Computed values

A Ta substitutional on Zr (Ta_Zr) in ordered Hf0.2Zr0.4Ti0.4N in No. 12 (with 16.7% tantalum) was studied in DFT-PBEsol, where its D(E) averaged from about 0.4 eV below to about 0.4 eV above E_F equals 0.379 states/eV per atom.

Ge3Bi2Te6 in No. 8 was studied in DFT (LDA), where its D(E) averaged from about 0.4 eV below to about 0.4 eV above E_F equals 0.212 states/eV per atom.

In the lab, LaCrGe3 (P63/mmc) shows an ordered moment of 1.25 μB (hexagonal BaNiO3-type, for Cr). LaCrGe3 in P63/mmc was studied in WC, where its D(E) averaged from about 0.4 eV below to about 0.4 eV above E_F equals 0.389 states/eV per atom, its near-E_F spin polarization equals -17.75 % and its largest on-site spin moment equals 1.321 μB.

Within DFT-PBE, ordered CuSe0.5S1.5 in No. 6 is found to have a D(E) averaged from about 0.4 eV below to about 0.4 eV above E_F of 0.453 states/eV per atom and an energy relative to the composition-weighted average of CuS2 and CuSe2 in their Pnnm forms of 13.91 meV per atom.

As substituting for Sn in NbSnS2 in P63/mmc (1 in 8) was studied in DFT-PBE, where its D(E) averaged from about 0.4 eV below to about 0.4 eV above E_F equals 0.326 states/eV per atom.

Within DFT-PBEsol, Sb substituting for Ge in Si2CGe in P-4m2 (1 in 8) is found to have a D(E) averaged from about 0.4 eV below to about 0.4 eV above E_F of 0.167 states/eV per atom.

P substituting for Ta (site 2 of 2) in TaC in P63mc (1 in 16) was studied in DFT-PBE, where its D(E) averaged from about 0.4 eV below to about 0.4 eV above E_F equals 0.347 states/eV per atom.

Within DFT-PBEsol, fcc Ir is found to have a D(E) averaged from about 0.4 eV below to about 0.4 eV above E_F of 0.864 states/eV per atom.

A Pd substitutional on Ni (Pd_Ni) (site 3 of 4) in Cu3Ni4Co3 in No. 156 (with 8.33% palladium) was studied in r²SCAN+rVV10, where its D(E) averaged from about 0.4 eV below to about 0.4 eV above E_F equals 0.778 states/eV per atom, its near-E_F spin polarization equals -58.06 %, its net spin magnetisation per cell equals 23.37 μB and its largest on-site spin moment equals 2.027 μB.

Within PW91, delafossite CoPdO2 is found to have a D(E) averaged from about 0.4 eV below to about 0.4 eV above E_F of 0.289 states/eV per atom.

Cd substituting for Al in Co2NiAl in I4/mmm (20% Cd) was studied in DFT-PBEsol, where its D(E) averaged from about 0.4 eV below to about 0.4 eV above E_F equals 1.189 states/eV per atom, its near-E_F spin polarization equals -64.43 %, its net spin magnetisation per cell equals 15.79 μB and its largest on-site spin moment equals 1.414 μB.

Within GFN1-xTB (tight binding), a sheet of Nb2TaMoS4Se4 is found to have a D(E) averaged from about 0.4 eV below to about 0.4 eV above E_F of 0.692 states/eV per atom.

SnLiSc in No. 216 was studied in TPSS, where its D(E) averaged from about 0.4 eV below to about 0.4 eV above E_F equals 0.225 states/eV per atom.

An As substitutional on Si (As_Si) in TiGeSi in No. 22 (1 out of 12) was studied in r²SCAN+SOC, where its D(E) averaged from about 0.4 eV below to about 0.4 eV above E_F equals 0.328 states/eV per atom.

Within DFT (LDA), BaFe2Al9 in P6/mmm is found to have a D(E) averaged from about 0.4 eV below to about 0.4 eV above E_F of 0.594 states/eV per atom.

Within DFT-PBEsol, a neutral vacancy on the La sublattice (V_La) in CrLaAsS in No. 129 (32 atoms/cell) is found to have a D(E) averaged from about 0.4 eV below to about 0.4 eV above E_F of 0.460 states/eV per atom, a net spin magnetisation per cell of 0.000 μB and a largest on-site spin moment of 2.789 μB.